First-principles data

formula; space group; case; functional; remark; result; experimental value
TiSiO₄; Cmmm; under 20 GPa pressure; PET-OMAD-S (machine-learned potential); -; mean atomic volume 8.5 Å3/atom; -
Al₆AsN₅; P31m; -; DFT-PBEsol; -; compression modulus 167 GPa; -
Ti2W2C3; C2/m; -; OFR2; doubtful: it includes the strain energy of another functional's geometry; formation enthalpy -0.63 eV/atom; -
In₃Al₂As₅; R3m; +1.5% uniaxial strain parallel to [0001]; GW (G₀W₀@r²SCAN); -; computed Eg (direct) 0.959 eV; -
BaAu2Zn2; I4/mmm; -; DFT (r2SCAN); -; density of states N(E) averaged over approximately EF ± 0.2 eV 0.445 states/eV per atom; -
Na; Im-3m; -0.75% biaxial strain in the (111) plane; r²SCAN+D3(BJ)-ATM; doubtful: the k-mesh, or the interpolation on it, may be too coarse; mean atomic volume 36.0 Å3/atom; unstrained Na (Im-3m): volume = 39.49 Å³/atom (293 K, diffraction)
ZrNb2W3; P4/mmm; -; PET-MAD-S 1.6 (machine-learned potential); -; formation enthalpy 0.07 eV/atom; -
HfZrS₃Te; Cm; -; DFT (LDA); doubtful: it includes the strain energy of another functional's geometry; formation enthalpy -1.45 eV/atom; -
Pd₂Cl₅F₃; Cm; (001)-plane biaxial strain: -3.6%, cell clamped out of plane; DFT-PBEsol; -; wavenumber of the lowest-lying optical phonon at the Brillouin zone centre (negative if imaginary) 41.65 1/cm; -
Ta₃NbV₂C₆; P3m1; -; HISS; -; computed VBM–CBM gap 0.00 eV; -
Y₃PtZn₂; P-3m1; -; optB86b-vdW; -; mean atomic volume 21.6 Å3/atom; -
K₃VO₄; I-42m; biaxial ε∥ = +1%, (001) plane; DFT-PBEsol; -; "strain energy Es 0.398 meV per atom; mean biaxial stress (tension positive) 0.314 GPa"; -
SnHg₃S₄; P-43m; -; hybrid DFT (HSE06); -; wavenumber of the lowest-lying optical phonon at the Brillouin zone centre (negative if imaginary) 23.07 1/cm; -
Ga₂TeSe; R-3m; under +3% shear between [11-20] and [1-100]; DFT (LDA); -; "density of states N(E) averaged over approximately EF ± 0.2 eV 0.400 states/eV per atom; ⟨vF⟩ 9.486 10⁵ m/s"; -
Ba₂AgAuO₄; C2/m; -; DFT (r2SCAN); doubtful; directional harmonic mean hole mass ⟨1/mh*⟩⁻¹ 1.444 mₑ; -
Zn₂Si₂SbAs₃; C2; -; DFT-PBEsol; -; average electron effective mass 0.08 mₑ; -
Co₄Al₄SiGe; C2/m; -; hybrid DFT (HSE06); -; mean atomic volume 12.8 Å3/atom; -
Ga₂Al₂As₃Sb; Cmm2; -; PBEsol+D3(BJ); -; average electron effective mass 0.05 mₑ; -
InFeF₆; P-1; -1.5% uniaxial strain parallel to [11-20]; hybrid DFT (HSE06); -; "lattice parameter c 5.617 Å; ρ 4.011 g cm⁻³; average nearest-neighbor distance 1.950 Å; minimum distance from F to its nearest neighbors 1.931 Å; longest F–neighbour distance in the first coordination sphere 2.077 Å"; -
TiPtNiZn; I-4m2; -2.25% uniaxial strain parallel to [100]; DFT-PBEsol; -; mean atomic volume 13.3 Å3/atom; -
SrAg₂SiSTe₃; Cm; -; MACE-MPA-0 (machine-learned potential); -; formation enthalpy -0.58 eV/atom; -
MgCd₂Zn₅O₈; P3m1; -; DFT (r2SCAN); -; average electron effective mass 0.18 mₑ; -
Hf₂ZrTaN₄; Pmm2; -; hybrid DFT (HSE06); -; computed VBM–CBM gap 0.00 eV; -
AgCu₂AlS₄; I-42m; -; PET-OMat-S (machine-learned potential); without LO-TO splitting; highest-frequency Γ mode without LO–TO splitting 417 1/cm; -